Simulation summary

| Crystal | Space group | System | Method | Remark | Result | measured |
|---|---|---|---|---|---|---|
| NbTiCN | P-6m2 | - | DFT (r2SCAN) | - | average volume per atom 10.8 Å3/atom | - |
| orthorhombic zinc germanium nitride | Pna2_1, no. 33 | +2% uniaxial strain along [100], other dimensions held | DFT (PBEsol) | without LO-TO splitting | highest optical phonon frequency at Γ 746 cm⁻¹ | unstrained ZnGeN2 (Pna21): highest zone-centre phonon 785.9 cm⁻¹ (single crystal, polarized micro-Raman) |
| Li2Ba2ZrSe3S2 | C2/m, no. 12 | - | DFT (PBEsol) | doubtful: the cell and its end members may not have kept one structure | enthalpy of mixing ΔH_mix from the C2/m end members Li2Ba2ZrS5 and Li2Ba2ZrSe5 14.29 meV per atom | - |
| HfNbMn2 | P4/mmm, no. 123 | - | vdW-DF | - | D(E) averaged from about 0.2 eV below to about 0.2 eV above E_F 0.768 states/eV per atom; average v_F 3.707 10⁵ m/s; spin polarisation near the Fermi level -32.02 %; highest spin moment of any atom 0.367 μ_B | - |
| CaMg2Sb2 | P-3m1 | +1.5% uniaxial strain along [11-20] | revPBE0 | - | calculated lowest direct bandgap 2.604 eV | - |
| Sr3SSe2 | Immm, no. 71 | - | evGW0@PBEsol | - | calculated bandgap energy 3.66 eV | - |
| CsHF | C2/m | at 1.5 GPa | hybrid DFT (HSE06) | - | calculated bandgap energy 7.33 eV | - |
| YBS3 | C2/m, no. 12 | +2.25% biaxial strain in the (001) plane | DFT (PBEsol) | - | calculated lowest direct bandgap 1.329 eV | - |
| HfZn3Ga3 | R-3m, no. 166 | - | MS1 | doubtful: it includes the strain energy of another functional's geometry | enthalpy of formation -0.20 eV per atom | - |
| ScLiO2 | P6_3/mmc, no. 194 | - | DFT (r2SCAN) | - | reciprocal of the direction-averaged inverse hole effective mass 1.177 m_e | - |
| InGa2P3 | Pmm2, no. 25 | - | hybrid DFT (HSE06) | - | calculated bandgap energy 2.03 eV | - |
| CoPtSi4 | R-3m, no. 166 | - | DFT (PBEsol) | - | resistivity ρ at 300 K 12.0 μΩ cm | - |
| La6Sb3Se2S | C2/m, no. 12 | -1.5% uniaxial strain along [010] | DFT (r2SCAN) | - | a 14.15 Å; cell length b 6.234 Å; lattice parameter c 8.952 Å; volumetric mass density 6.153 g/cm³; ⟨d_NN⟩ 3.108 Å; smallest first-neighbour distance of lanthanum 3.092 Å | - |
| CaZn5S4Te2 | P3m1, no. 156 | - | DFT (PBEsol) | - | average volume per atom 23.4 Å3/atom | - |
| ZrMoN | P31m, no. 157 | - | hybrid DFT (HSE06) | doubtful: it includes the strain energy of another functional's geometry | enthalpy of formation -0.86 eV per atom | - |
| Y2ScCu3O6 | C2/m, no. 12 | - | DFT (r2SCAN) | - | mean nearest-neighbour (NN) distance of copper for a coordination number of 2 1.813 Å | - |
| K2HfTeO6 | Fm-3m, no. 225 | +2.4% uniaxial strain along [001], other dimensions held | HSE06+BSE | - | exciton binding energy (lowest direct state) 0.635 eV; refractive index n at 589 nm with electron-hole interaction 2.046 | - |
| SrMg2F6 | P-31m, no. 162 | - | r²SCAN+D3(BJ) | - | average volume per atom 13.5 Å3/atom | - |
| ordered Sc0.75In0.25N | C2/m, no. 12 | - | TM | - | average volume per atom 11.8 Å3/atom | - |
| LaTi2NiPd | I4mm, no. 107 | - | DFT (r2SCAN) | - | volumetric mass density 6.815 g/cm³; ⟨d_NN⟩ 2.652 Å; a 4.336 Å; lattice parameter c 10.36 Å; avg. NN distance at the Ni site (5 neighbors) 2.484 Å | - |
| SnHg4Se5 | I-4, no. 82 | - | DFT (LDA) | - | enthalpy of formation -0.15 eV per atom | - |
| YAuZnAl2 | I4mm | - | hybrid DFT (HSE06) | - | K_0 95 GPa | - |
| Sc2In2BN5 | R3m | - | DFT (PBEsol) | - | average volume per atom 10.6 Å3/atom | - |
| Fr2AgGaF6 | Fm-3m, no. 225 | +0.75% biaxial strain in the (111) plane | DFT (PBEsol) | - | energy difference ΔE with respect to the unstrained lattice 0.423 meV per atom; mean in-plane stress σ_∥ (positive = tensile) 0.513 GPa | - |
| PbGe9Si2 | P3m1, no. 156 | - | DFT (r2SCAN) | without LO-TO splitting | highest optical phonon frequency at Γ 384 cm⁻¹ | - |
| Al5P2As3 | I-4m2 | -2% biaxial strain in the (110) plane | GFN1-xTB (tight binding) | - | energy difference ΔE with respect to the unstrained lattice 5.016 meV per atom; mean in-plane stress σ_∥ (positive = tensile) -1.921 GPa | - |
| trirutile-type MgBi2O6 | - | -1% biaxial strain in the (001) plane | DFT (PBEsol) | without LO-TO splitting | highest optical phonon frequency at Γ 656 cm⁻¹ | - |
| molybdenum dinitride | P-6m2, no. 187 | +2.25% biaxial strain in the (0001) plane, other dimensions held | DFT (r2SCAN) | - | ⟨d_NN⟩ 1.644 Å; smallest first-neighbour distance of nitrogen 1.407 Å; longest N–neighbour distance in the first coordination sphere 1.407 Å | - |
| KLa2NbO6 | C2/m | -1% biaxial strain in the (001) plane | DFT (PBEsol) | - | minimum optical phonon frequency ω_min at the Γ point (imaginary modes negative) 96.97 cm⁻¹ | - |
| CdPbP2 | I-42d | - | DFT (r2SCAN) | - | shear modulus (VRH average) 26.36 GPa; polycrystalline Young's modulus (Hill) 68.38 GPa; second-order elastic constant C11 77.74 GPa; second-order elastic constant C12 45.47 GPa; second-order elastic constant C13 45.10 GPa; second-order elastic constant C33 78.24 GPa | - |
| ZrRuRhGa | F-43m, no. 216 | - | PET-OMat-S (machine-learned potential) | - | shear modulus (VRH average) 89.13 GPa; polycrystalline Young's modulus (Hill) 230.3 GPa; second-order elastic constant C11 302.3 GPa; second-order elastic constant C12 125.3 GPa; second-order elastic constant C44 89.57 GPa; ν_VRH 0.292 | - |
| V3Zn6Al2Ga | C2/m, no. 12 | -2.25% biaxial strain in the (001) plane | PBEsol+DMFT | - | maximum dynamically screened moment of a d shell in the paramagnetic state 0.261 μ_B; maximum instantaneous local moment of a d shell 1.933 μ_B; mass enhancement factor 1.306 | - |